DFT results

MgNiCr4O8 [F-43m], +1.2% biaxial strain in the (111) plane by DFT-PBEsol (remark: doubtful: a reported test of magnetic order or of stability may not show what is said of it) => net magnetic moment μ 0.84 μB per atom
potassium nickel tantalum oxide K$_{2}$Ni$_{2}$Ta$_{4}$O$_{13}$ [#12] by PBE+U => net magnetic moment μ 0.19 μB per atom
face-centered cubic cobalt metal by DFT-r2SCAN => net magnetic moment μ 1.84 μB per atom; vs experiment: net moment 1.75 μB/atom (extrapolated to 0 K, by extrapolation from cubic alloys)
intermetallic VFe$_{2}$Co [#123] by DFT-r2SCAN (remark: doubtful) => net magnetic moment μ 1.32 μB per atom
CrFeB2 [I41md], +2% uniaxial strain along [110] by revPBE => net magnetic moment μ 0.52 μB per atom
vanadium niobium tantalum oxide VNb$_{2}$TaO$_{8}$ [#35] by LAK => net magnetic moment μ 0.33 μB per atom
intermetallic MnCoPd$_{2}$ [#47] by DFT-PBEsol => net magnetic moment μ 1.60 μB per atom
intermetallic Mn$_{3}$AgZn$_{4}$ [#65] by DFT (LDA) => net magnetic moment μ 1.02 μB per atom
vanadium tungsten oxide VWO$_{5}$ [#31], AFM stacking of FM (001) layers by DFT-PBE => net magnetic moment μ 0.00 μB per atom
intermetallic MnFe$_{3}$Pt$_{4}$ [#139] by DFT-PBE (remark: not the ground state) => net magnetic moment μ 1.71 μB per atom
iron thiophosphate [#12], (001) plane strained biaxially by +2.25% by rVV10 => net magnetic moment μ 0.80 μB per atom
vanadium(IV) telluride, two-dimensional (2D) nanosheet by DFT-PBEsol => net magnetic moment μ 0.19 μB per atom
triclinic cupric tungstate [#2] by DFT-PBE => net magnetic moment μ 0.17 μB per atom
indium gallium copper oxide InGaCuO$_{4}$ [#160] by DFT-PBE => net magnetic moment μ 0.15 μB per atom
strontium chromium titanium oxide Sr$_{2}$CrTiO$_{6}$ [#225] by DFT (LDA) => net magnetic moment μ 0.20 μB per atom
hafnium zirconium vanadium sulfide HfZr$_{2}$VS$_{8}$ [#156] by rev-vdW-DF2 => net magnetic moment μ 0.08 μB per atom